At the PBEsol level, half-Heusler CdLiAs in No. 216 shows a volume of 20.2 Å³ per atom.
According to rVV10, VSSe in No. 186 has a volume of 19.4 Å³ per atom.
At the PBEsol+D3(BJ) level, rock-salt sodium bromide (pressure: 6 GPa) shows a volume of 21.0 Å³ per atom. When NaBr (Fm-3m) at ambient pressure is measured, the volume is 26.64 Å³/atom (diffraction).
According to r2SCAN, Ti2VSi3 in Amm2 (at 12 GPa) has a volume of 13.0 Å³ per atom.
According to r2SCAN, CdRbClBr2 in No. 11 ((001) in-plane biaxial strain of +0.75%) has a volume of 32.9 Å³ per atom.
According to HSE06, Zn2Au2Pd in No. 166 ((0001) in-plane biaxial strain of -1.5%) has a volume of 15.4 Å³ per atom.
According to HSE06, BiMn3I3 in No. 6 (remark: not the ground state; doubtful: it relaxed to a cell whose proportions differ from the given one's by over 8%) has a volume of 40.4 Å³ per atom.
At the PET-OMAD-S (machine-learned potential) level, PtW in No. 129 shows a volume of 15.3 Å³ per atom.